zincblende CdTe was studied in PBEsol, where its lattice constant a equals 6.489 Å, its crystallographic density Dx equals 5.835 g/cm3, its mean nearest-neighbour (NN) spacing equals 2.810 Å and its average distance between Cd and its 4 nearest neighbours equals 2.810 Å. In the lab, CdTe (F-43m) shows a = 6.48 Å (β, cubic) and a density of 5.854 g/cm³ (given as specific gravity).

Within PBE, the Y₄CdAs₄S(11-20) surface (R3m, No. 160) (9.0 Å thin film) is found to have an electron affinity χ of 3.3 eV.

the BaCdPF(100) surface (P4/nmm, No. 129) (8.7 Å thin film) was studied in PBE+D3(BJ), where its electron affinity χ equals 2.5 eV.

Within MACE-MPA-0 (machine-learned potential), a neutral Vac_{O} center (site 3 of 3) in theta-Al₂O₃ (C2/m, No. 12) (O-rich environment, 30 atoms per supercell) is found to have a defect formation enthalpy ΔHf of 7.9 eV.

InAlGaAs3 (C2221) was studied in AM05, where its direction-averaged hole mass mh (harmonic mean) equals 0.097 m_0 and its E_mix (ref. InGa₂As₃ and InAl₂As₃, both I-4m2) equals 2.208 meV atom⁻¹.

Within PBE, a neutral Vac_{O} center (next to 1 Al and 1 Sb) in Ba₂AlSbO₆ (P4/mmm, No. 123) (supercell size: 30 atoms) is found to have a mean radial displacement of the defect's first coordination shell (positive outward) of 0.094 Å and a largest displacement magnitude among host-lattice atoms of 0.267 Å.

Within PBE, the AuCuSn₈(100) surface (C222, No. 21) (6.7 Å thin film) is found to have an average DOS within approximately ±0.2 eV of the Fermi level of 0.395 states/eV per atom.

Within PBE, the δ′-Ti₂N(001) surface (I4₁/amd, No. 141) (6.7 Å thin film) is found to have a vacuum work function of 3.5 eV.

Within PBEsol, the B2 ScAg(110) surface (Pm-3m, No. 221) (9.6 Å thin film) is found to have a vacuum work function of 3.7 eV.

Within HSE06@PBE, the (010) surface of ZrGeO4 (Cmmm) (10.1 Å film) is found to have a theoretical electronic band gap of 2.5 eV.

Within r2SCAN, the IrMoO₅(010) surface (Amm2, No. 38) (3.9 Å thin film) (remark: doubtful: it includes the strain energy of another functional's geometry) is found to have a γ_surf of 0.6 J/m².

A Ge_{Al} center (site 3 of 3) in Tl₃Al₃Se₅Te (Cm, No. 8) (on 1 of 9 sublattice sites) was studied in PBE+D3(BJ), where its lattice constant a equals 20.12 Å, its cell parameter along the b axis equals 3.961 Å, its c equals 9.540 Å, its ⟨dNN⟩ (dopant site, 4-fold coordination) equals 2.710 Å and its ΔV_atom/V_atom equals 0.266 %.

A Mn_{Si} center in Ge₅Si (P2₁, No. 4) (on 1 of 4 sublattice sites) was studied in PET-OMat-S (machine-learned potential), where its substitution energy equals 1.6 eV.

Within MACE-MPA-0 (machine-learned potential), a neutral Oᵢ center in zincblende GaBi (Ga-rich environment, 32 atoms per supercell) is found to have a defect formation enthalpy ΔHf of -1.3 eV.

Within PBE, a Bi_{Sn} center (next to 4 Hf, 4 Ni and 2 Ti) in HfTiNi₂Sn₂ (Pmn2₁, No. 31) (on 1 of 8 sublattice sites) is found to have a substitution energy of 0.9 eV.

the BaHfN₂(11-20) surface (R3m, No. 160) (5.5 Å thin film) was studied in optB88-vdW, where its electron affinity χ equals 2.1 eV.

Within LDA, the In₄Se₃(110) surface (Pnnm, No. 58) (9.3 Å thin film) is found to have a theoretical electronic band gap of 0.2 eV. In the lab, bulk In4Se3 (Pnnm) shows a band gap of 0.65 eV.

A freestanding sheet of WSSe (P-3m1, No. 164) (layer count 2) was studied in HSE06@PBE, where its IP equals 5.8 eV.

Within PBEsol, a Zn_{Co} center (next to 2 Co, 2 Pt and 6 Si) in Co₂PtPdSi₄ (Pm, No. 6) (on 1 of 8 sublattice sites) is found to have an average DOS within approximately ±0.4 eV of the Fermi level of 0.280 states/eV per atom.

Within SevenNet-l3i5 (machine-learned potential), In4Ga4As6SbP (Pm) is found to have a bulk elastic modulus of 50 GPa.

A neutral Oᵢ center in rhombohedral BaTiO₃ (supercell size: 35 atoms) was studied in PBE, where its largest displacement magnitude among host-lattice atoms equals 0.812 Å.

An In_{W} center in WMoSe₃Te (P3m1, No. 156) (on 1 of 4 sublattice sites) was studied in r2SCAN+D3(BJ), where its substitution energy equals 3.5 eV.

Ta₅NbC₃N₃ (Amm2, No. 38) was studied in PET-OMAD-S (machine-learned potential), where its G_VRH equals 156.7 GPa, its modulus of elasticity (Hill average) equals 396.2 GPa, its Hill-averaged Poisson ratio equals 0.264, its polycrystalline longitudinal sound velocity equals 6.175 km s⁻¹, its transverse elastic wave velocity in the polycrystal equals 3.496 km s⁻¹ and its θD from elastic constants equals 511.2 K.

Within PBE, the ScCdInO₄(11-20) surface (R3m, No. 160) (7.0 Å thin film) is found to have an IP of 5.6 eV.